Q: What does r2SCAN+rVV10 give for AgCuZnAlSe₄ [I4̄]?
A: The incompressibility is 67 GPa.

Task: estimate the r2SCAN meta-GGA result for half-Heusler YAuSn.
Answer: incompressibility 89 GPa

Q: What does r2SCAN meta-GGA give for Mg5Ga6O14 [P-1]?
A: The incompressibility is 178 GPa.

Q: What does r2SCAN meta-GGA give for NiHg [Pm3̄m]?
A: The incompressibility is 142 GPa.

Task: estimate the r2SCAN+rVV10 result for LiMg₆ScO₈ [Fm3̄m].
Answer: incompressibility 157 GPa

Task: estimate the r2SCAN meta-GGA result for CoGa₃ [P4₂/mnm].
Answer: incompressibility 114 GPa

Task: estimate the r2SCAN meta-GGA result for NiAlO₂ [C2/m].
Answer: incompressibility 181 GPa

Task: estimate the r2SCAN meta-GGA result for Fe₂VAl [I4̄m2].
Answer: incompressibility 131 GPa

Q: What does r2SCAN+rVV10 give for TlScSe2 [R-3m]?
A: The incompressibility is 51 GPa.

Task: estimate the r2SCAN meta-GGA result for PdPtP₄ [P2₁/c].
Answer: incompressibility 171 GPa

Q: What does r2SCAN+U give for Lu₇BiMo₄O₂₄ [C2]?
A: The incompressibility is 128 GPa.

Task: estimate the r2SCAN meta-GGA result for TiTaSbO₆ [C2].
Answer: incompressibility 122 GPa

Task: estimate the r2SCAN meta-GGA result for SrHfS₃ [R3̄].
Answer: incompressibility 59 GPa

Q: What does r2SCAN meta-GGA give for Ni₂Al₃Si [P4̄m2]?
A: The incompressibility is 136 GPa.

Task: estimate the r2SCAN meta-GGA result for double perovskite Sr₂VMoO₆.
Answer: incompressibility 177 GPa

Q: What does r2SCAN meta-GGA give for PbPt₃O₆ [Cmmm]?
A: The incompressibility is 200 GPa.

Q: What does r2SCAN meta-GGA give for NaY₂RuIrH₁₂ [R3m]?
A: The incompressibility is 67 GPa.

Q: What does r2SCAN+U give for GeVO₃ [R3̄]?
A: The incompressibility is 204 GPa.

Task: estimate the r2SCAN meta-GGA result for Cr₃Mo₈N₁₂ [P3̄1m].
Answer: incompressibility 317 GPa

Task: estimate the r2SCAN+rVV10 result for Sr₂LaO₃ [R3̄m].
Answer: incompressibility 75 GPa

Q: What does r2SCAN meta-GGA give for Ti₃Nb₂CN₄ [P3̄m1]?
A: The incompressibility is 306 GPa.

Task: estimate the r2SCAN+rVV10 result for Cd2ZnBe7Te10 [Pmm2].
Answer: incompressibility 56 GPa

Q: What does r2SCAN meta-GGA give for Sr2SiO4 [Pna21]?
A: The incompressibility is 88 GPa.

Task: estimate the r2SCAN meta-GGA result for hexagonal Mn3Ge [P63/mmc].
Answer: incompressibility 70 GPa
When it is measured, the bulk modulus is 66 GPa (hexagonal, resonant ultrasound spectroscopy).

Q: What does DFT (PBEsol) give for CuAl3Se [R-3m]?
A: The incompressibility is 36 GPa.

Q: What does r2SCAN meta-GGA give for Ca₂MgGe₂ [P4/mbm]?
A: The incompressibility is 50 GPa.

Task: estimate the r2SCAN meta-GGA result for Na₃GaVO₄ [P3m1].
Answer: incompressibility 80 GPa

Q: What does r2SCAN meta-GGA give for Hf₃Ti₂B₈Sb [P6̄m2]?
A: The incompressibility is 218 GPa.

Q: What does r2SCAN meta-GGA give for B-Nb₂O₅?
A: The incompressibility is 122 GPa.

Q: What does r2SCAN meta-GGA give for Mg₄ZrN₄ [P1̄]?
A: The incompressibility is 113 GPa.

Task: estimate the r2SCAN meta-GGA result for CuHgCdInTe₄ [I4̄].
Answer: incompressibility 44 GPa

Q: What does r2SCAN meta-GGA give for BeSiS₃ [C222₁]?
A: The incompressibility is 58 GPa.